intermetallic FeNi3 in P4/mmm, on the lattice of FePt3 by rVV10 → net magnetic moment μ 0.16 μB per atom; vs experiment: unstrained FeNi3 (Pm-3m): saturation moment per atom = 1.183 μB (magnetic induction)
Fe2Mn3Pt in P-3m1, -3.6% biaxial strain in the (0001) plane by PBEsol → net magnetic moment μ 1.79 μB per atom
CoRu2Sb (cobalt ruthenium antimonide) in Fm-3m, +1% biaxial strain in the (111) plane by PBEsol → net magnetic moment μ 0.68 μB per atom
Fe3Al2Ge (iron aluminum germanide) in P-3m1, on the lattice of Fe3Al2Si by r2SCAN (remark: doubtful: the cells may be in different spin or electronic states, so their differences needn't come from the stated change) → net magnetic moment μ 0.17 μB per atom
CsIrF6 (cesium iridium fluoride) in R-3m, +0.75% uniaxial strain along [0001] by MN15-L → net magnetic moment μ 0.25 μB per atom
intermetallic Hf3FeRh2 in P4/mmm, +1.2% biaxial strain in the (001) plane by r2SCAN (remark: doubtful) → net magnetic moment μ 0.17 μB per atom
LaFeO3 (lanthanum iron oxide) in P4/mbm by PBEsol → net magnetic moment μ 0.57 μB per atom; vs experiment: LaFeO3 (orthorhombic perovskite, Pnma): saturation moment per atom = 0.0088 μB (single crystal, in a saturating field, weak ferromagnetic moment of canted antiferromagnet, bulk)
Fe2WCSn in P4/mmm, -1% biaxial strain in the (001) plane by HSE06 → net magnetic moment μ 0.80 μB per atom
Heusler MnCo2Si in Fm-3m, -2.4% biaxial strain in the (001) plane by PBEsol → net magnetic moment μ 1.25 μB per atom; vs experiment: unstrained MnCo2Si (L2_1 full Heusler, Fm-3m): saturation moment per atom = 1.268 μB (4 K, neutron diffraction)
VMo2S4 (vanadium molybdenum sulfide) in C2/m, -1.2% uniaxial strain along [001] by r2SCAN → net magnetic moment μ 0.38 μB per atom
Hf2VSe4Te2 in C2/m by HSE06+D3(BJ) → net magnetic moment μ 0.18 μB per atom
intermetallic Y6FeBi2 in P-62m by HSE12 → net magnetic moment μ 0.09 μB per atom
Fe7InN2 (iron indium nitride) in P4/mmm by N12-SX → net magnetic moment μ 1.38 μB per atom
MnSnS4 in P2/m, spins ferromagnetic by rev-vdW-DF2 → net magnetic moment μ 0.47 μB per atom
CaCr2O5 (calcium chromium oxide) in P2_1/m by r2SCAN (remark: not the ground state; doubtful: this method may have relaxed the cell to another structure than the given one) → net magnetic moment μ 0.09 μB per atom
intermetallic Ta5Mn4Fe in P4/mmm by LDA → net magnetic moment μ 0.05 μB per atom